| crystal | symmetry | system | method | remark | calculated minimum direct energy gap [eV] | experiment |
|---|---|---|---|---|---|---|
| triclinic CaSn2S5(010) | P-1 | d_slab = 12.8 Å | HSE | - | 1.840 | - |
| orthorhombic Pb4CdS5(100) | Immm | d_slab = 8.2 Å | HSE12s | - | 2.095 | - |
| orthorhombic YFBr2 | Immm | - | r2SCAN+D3(BJ) | - | 4.179 | - |
| monoclinic KGeF3(010) | P21/m | d_slab = 11.2 Å | sX-LDA | - | 5.161 | - |
| monoclinic In3Ga2As4Sb(010) | Cm | d_slab = 6.4 Å | HSE | - | 1.266 | - |
| TiSi2C3 | Imm2 | - | HSE | - | 1.879 | - |
| orthorhombic Rb2SbF5 | Cmcm | - | GGA-PBEsol | - | 4.821 | - |
| monoclinic SiSSe | P21/c | freestanding sheet, thickness of 2 layers | HISS | - | 4.475 | - |
| monoclinic GeSi5(001) | P2/c | d_slab = 16.4 Å, hydrogen termination | HSE | doubtful: the cell's symmetry or starting geometry may have kept it from a lower structure | 1.414 | - |
| monoclinic Bi2SSeI2 | Pm | freestanding sheet, thickness of 2 layers | HSEsol | - | 2.428 | - |
| hexagonal Cd3S2Te(10-10) | P63mc | d_slab = 7.4 Å | HISS | - | 2.017 | - |
| tetragonal Be4CdTe5 | I-4m2 | - | r²SCAN | - | 2.176 | - |
| MgZnS2 | P3m1 | - | r²SCAN | - | 3.062 | - |
| rhombohedral MgTe | R-3m | freestanding sheet, 1L | rMS-RPBEl | - | 3.615 | bulk MgTe (F-43m): band gap = 3.6 eV |
| tetragonal BaAl2Ge2(101) | I4/mmm | d_slab = 4.0 Å | r²SCAN | doubtful: the gap is so narrow that the bands may be crossed or inverted | 0.114 | - |
| rhombohedral BeZn3Se4(11-20) | R3m | d_slab = 5.8 Å | HSE | - | 3.186 | - |
| trigonal SrSn2Se3 | P-3m1 | - | HSEsol | - | 0.690 | - |
| tetragonal SrCaTe4(100) | P4/nbm | d_slab = 10.3 Å | sX-LDA | - | 1.508 | - |
| rhombohedral LaFAt2 | R3m | freestanding sheet, thickness of 3 layers | HSE06+D3 | - | 3.114 | - |
| monoclinic K2MgGeS4(100) | C2 | d_slab = 7.1 Å | GW (G0W0 from PBE) | - | 5.191 | - |
| orthorhombic K2PdS2(010) | Cmc21 | d_slab = 5.7 Å | HSE | - | 2.442 | - |
| Ra2PbTeO6 | Fm-3m | (110) surface, 6.2 Å film | HISS | - | 4.415 | - |
| YCoSn | Pnma | - | HSE | doubtful | 0.586 | - |
| orthorhombic ScOCl | Pmmn | freestanding sheet, thickness of 2 layers | r2SCAN+D3(BJ) | - | 4.816 | - |
| trigonal In4N3As(11-20) | P3m1 | d_slab = 7.3 Å | r2SCAN+D3(BJ)-ATM | - | 0.393 | - |
| orthorhombic NaBi3O4Br2(110) | Amm2 | d_slab = 7.8 Å | HSE | - | 3.435 | - |
| monoclinic Pd2GeO6 | C2/m | freestanding sheet, thickness of 2 layers | HSEsol | - | 3.278 | - |
| orthorhombic Cs2PdBi2(010) | Cmcm | d_slab = 22.7 Å | HSE12 | - | 1.423 | - |
| monoclinic Ga2PAs(010) | P21/m | d_slab = 17.6 Å | HSE | - | 1.380 | GaP0.5As0.5 (alloy, F-43m): smallest direct gap = 2.04 eV (polycrystal, 1e+17 carriers per cm³, 300 K, electroreflectance) |
| CsAuTeSe2 | C2/c | - | HSE | - | 2.177 | - |
| monoclinic SiGe(001) | C2/m | d_slab = 13.4 Å, hydrogen termination | optB88-vdW | doubtful: the cell's symmetry or starting geometry may have kept it from a lower structure | 1.393 | - |
| BaSrAgBi | F-43m | - | HSE | doubtful | 0.647 | - |